Computed values

At the r²SCAN+D3(BJ)-ATM level, Si-site Li (Li_Si) in CuSiO3 [Pmma] (25% Li) (remark: not the ground state; doubtful: the moment doesn't fit the electron count, so bands are partly filled on this k-mesh) shows a calculated largest gap near EF of 2.640 eV and a calculated energy separation between the highest filled and lowest empty states of 0.000 eV. When undoped CuSiO3 (dehydrated dioptase, R-3) is measured, the band gap is 3.52 eV (powder, 300 K, UV-VIS reflectance). According to HISS, Ti5AlSb2(101) [I4/mcm] (4.6 Å film) has a calculated electronic band gap of 0.00 eV. At the HISS level, Y2NiZn(110) [P4/mmm] (9.7 Å film) shows a calculated electronic band gap of 0.00 eV. According to SevenNet-0 (machine-learned potential), YTlSSe [P63mc] has an E_f of -1.46 eV atom⁻¹. At the HSE06 level, Se-site As (As_Se) in Ag3TeSe3Br [R3m] (1 in 12) (remark: doubtful: it includes the strain energy of another functional's geometry) shows a substitutional energy of 1.17 eV. At the PBEsol level, BaSr2FeO5 [Immm] (remark: doubtful) shows a GH of 57.56 GPa, a VRH-averaged elastic modulus E of 147.5 GPa, a νH of 0.281, a speed of sound (longitudinal, polycrystalline) of 5.682 km s⁻¹, a vt (polycrystal) of 3.134 km s⁻¹ and a Debye characteristic temperature from elastic data of 430.2 K. At the PBEsol level, Fe-site Cu (Cu_Fe) in NpFe2Si2 [I4/mmm] (1 in 10) shows an average DOS within approximately ±0.4 eV of the Fermi level of 1.777 states/eV per atom, an electron spin polarization in an energy window around EF of 60.14 %, a cell spin magnetic moment of 14.86 μB and a maximum atom-resolved spin moment of 3.098 μB. According to PBEsol, ZrTa3C4 [Pmmm] has an average DOS within approximately ±0.4 eV of the Fermi level of 0.315 states/eV per atom. According to r²SCAN+SOC, FrAgSnF6 [P312] has an electron band mass of 0.60 m0. According to PBEsol, a neutral missing Zn atom (v_Zn) (site 5 of 5) in MgZn5S5Se [P3m1] (36-atom cell) (remark: doubtful) has a cell spin magnetic moment of 0.499 μB and a maximum atom-resolved spin moment of 0.122 μB. At the r2SCAN level, Zr-site Na (Na_Zr) in ZrGeO4 [C2/c] (1 in 4) shows a lattice parameter a of 6.899 Å, a b lattice parameter of 10.55 Å, a cell parameter along the c axis of 4.964 Å, an average distance from the dopant site to its 8 nearest neighbors of 2.419 Å and a ΔV/V (per-atom volumes) of 2.120 %. At the r2SCAN level, SrLaCuTe3(010) [P21/m] (4.4 Å film) shows a surface energy γ of 0.43 J m-2. At the HSE06 level, Cu-site Ni (Ni_Cu) in Sr2Cu2CoO2S2 [I4/mmm] (1 in 8) shows a cell spin magnetic moment of 13 μB and a maximum atom-resolved spin moment of 2.590 μB. According to r²SCAN+D3(BJ), TaSeS [Pm] has an average bond length from Se to its 3 closest atoms of 2.598 Å and an average bond length from S to its 3 closest atoms of 2.459 Å. According to r2SCAN, Pt-site Mn (Mn_Pt) in HfPtSi [Pnma] (1 in 8) has a lattice parameter a of 6.539 Å, a b lattice parameter of 3.884 Å, a cell parameter along the c axis of 7.532 Å, an average distance from the dopant site to its 12 nearest neighbors of 2.796 Å and a ΔV/V (per-atom volumes) of -0.372 %. According to r²SCAN+SOC, vanadium-site Nb (Nb_V) in VMo7 [R-3m] (1 in 4) has an average DOS within approximately ±0.4 eV of the Fermi level of 0.522 states/eV per atom.